1. HfSTe, sheet: GGA-PBEsol mean distance to the closest neighbouring atom 2.647 Å, geometric thickness (center to center of the outermost atoms) 3.389 Å, lattice constant a 3.641 Å, avg. NN distance at the Hf site (6 neighbors) 2.711 Å
2. rock-salt caesium iodide: HSE06@PBE calculated smallest direct gap 4.934 eV; vs observed: CsI (Pm-3m): band gap 6.2 eV
3. tetragonal K₂TaNbO₆ (P4mm), +1.5% uniaxial strain along [100]: WC (remark: doubtful) average electron effective mass 0.41 m₀
4. monoclinic WPtSe₄ (P2/m): rSCAN mean density of states in a window of roughly ±0.2 eV centred on E_F 0.482 states/eV per atom
5. B1 indium monophosphide: DFT-LDA mean density of states in a window of roughly ±0.2 eV centred on E_F 0.511 states/eV per atom, ⟨v_F⟩ 7.842 10⁵ m/s, G_Hill 43.01 GPa, Hill Young's modulus E_H 111.5 GPa, energy relative to zinc blende 178.5 meV per atom; vs observed: InP (F-43m): shear modulus 33 GPa, Young's modulus 89 GPa
6. orthorhombic LiNb₂O₅ (Cmmm), +2.25% uniaxial strain along [010]: optB88-vdW V/N 12.6 A^3/atom
7. WMo (Cmmm), -1.5% biaxial strain in the (001) plane: revTPSS mean density of states in a window of roughly ±0.2 eV centred on E_F 0.518 states/eV per atom, ⟨v_F⟩ 7.952 10⁵ m/s, half-trace of the in-plane stress tensor (compression negative) -8.523 GPa
8. trigonal ScAl₃N₄ (P3m1): PET-OMAD-S (machine-learned potential) V/N 11.4 A^3/atom
9. tetragonal TaNb₂Co₃ (P4/mmm), no spin: r²SCAN (remark: doubtful: it includes the strain energy of another functional's geometry) energy relative to the ferromagnetically initialized state 420.7 meV per Co atom
10. W2SeTe3 (C2/m): rev-vdW-DF2 theoretical density 9.425 g/cm3, mean distance to the closest neighbouring atom 2.644 Å, lattice constant a 28.51 Å, lattice parameter b 3.477 Å, lattice constant c 6.016 Å, β angle of the conventional unit cell 101.4 degrees
11. rhombohedral chromic chloride: HSE calculated band gap 3.79 eV; vs observed: optical gap 1.76 eV (single crystal, low-temperature absorbance)
12. YTi3N4 (Pm-3m): GGA-PBE (remark: without LO-TO splitting) highest Γ-point phonon frequency 679 cm^-1
13. HfZrW2Cr2 (Imm2): GGA-PBEsol mean density of states in a window of roughly ±0.2 eV centred on E_F 0.541 states/eV per atom
14. Ba2ZnN2 (I4/mmm), -3% biaxial strain in the (100) plane: PBE0@PBE calculated band gap 1.60 eV
15. CuCl2 (Pnnm), -3% biaxial strain in the (010) plane: rev-vdW-DF2 V/N 21.9 A^3/atom; vs observed: unstrained CuCl2 (C2/m): volume 21.92 Å³/atom (diffraction)
16. orthorhombic Sn₂GeSiO₈ (Cmm2), -3% uniaxial strain along [001]: rSCAN calculated smallest direct gap 2.432 eV
17. monoclinic InAuSb₂ (C2/m): PBEsol+SOC mean density of states in a window of roughly ±0.2 eV centred on E_F 0.484 states/eV per atom
18. tetragonal YSc₄N₅ (I4/m), -1% biaxial strain in the (110) plane: r²SCAN total energy per atom referenced to zero strain 3.460 meV per atom, half-trace of the in-plane stress tensor (compression negative) -4.688 GPa
19. Mn2PAs (Pmc21), -1.5% biaxial strain in the (001) plane: GGA-PBE lattice constant a 3.255 Å, lattice parameter b 5.870 Å, lattice constant c 5.384 Å, theoretical density 6.965 g/cm3, mean distance to the closest neighbouring atom 2.298 Å, minimum first-shell coordination distance d_min of As 2.342 Å
20. orthorhombic MnCoPt₃Ni₃ (Pmm2): PET-OMat-S (machine-learned potential) G_Hill 90.88 GPa, Hill Young's modulus E_H 232.1 GPa
21. orthorhombic CoPtGeSi (Pmm2): MS2 calculated band gap 0.00 eV
22. trigonal VSTe (P3m1): rVV10 mean density of states in a window of roughly ±0.4 eV centred on E_F 0.782 states/eV per atom, electron spin polarization in an energy window around E_F 54.95 %, largest local spin magnetic moment μ_spin 1.179 μ_B
23. orthorhombic disilver sulfide (Cmcm): GGA-PBEsol (remark: doubtful) average ε_∞ 10.41, static refractive index n(0) averaged over directions 3.227; vs observed: Ag2S (P21/c): refractive index 3.55 (at 589 nm)
24. rhombohedral Ta₈C₅ (R3̄m): GGA-PBE V/N 13.2 A^3/atom